DFT results

## MgPd4Zn2Ge (space group P4/mmm, tetragonal)
DFT (r2SCAN) results
shear modulus: 29.9 GPa
Young's modulus: 83.8 GPa
Poisson ratio: 0.40
density: 9.31 g/cm³
hydrostatic bulk modulus: 140 GPa
universal anisotropy index: 8.2

## VRhGa (space group P-62m)
DFT (r2SCAN) results
plasma frequency: 1.66 eV
rms Fermi velocity: 2.69 ×10⁵ m/s
resistivity times mean free path: 54.2 ×10⁻¹⁶ Ω m²
lowest plasma frequency: 1.46 eV
highest plasma frequency: 1.75 eV
resistivity times mean free path along best axis: 52.1 ×10⁻¹⁶ Ω m²

## ordered K0.5Na1.5NpS3 (space group C2/m, monoclinic)
hybrid DFT (HSE06) results
calculated least direct gap: 2.23 eV

## KNpO2(NO3)3 (space group C2/c)
r2SCAN+U results
energy of formation: -1.27 eV/atom

## C10H6Cl4GaNSe2 (space group P-1, triclinic)
r2SCAN+rVV10 results
volume: 14.6 Å³/atom
expt.: volume = 15.53 Å³/atom (295 K, diffraction)

## Y3Mg3Ag2Al (space group P-62m)
DFT (r2SCAN) results
permittivity at 633 nm (ε1): -10
permittivity at 633 nm (ε2): 19

## Au8Ga (space group Immm, orthorhombic)
DFT (r2SCAN) results
interband ε2 (3 eV): 8.4
interband ε2 (5 eV): 5.0

## ThPd (space group Pnma, orthorhombic)
DFT (r2SCAN) results
energy of formation: -0.77 eV/atom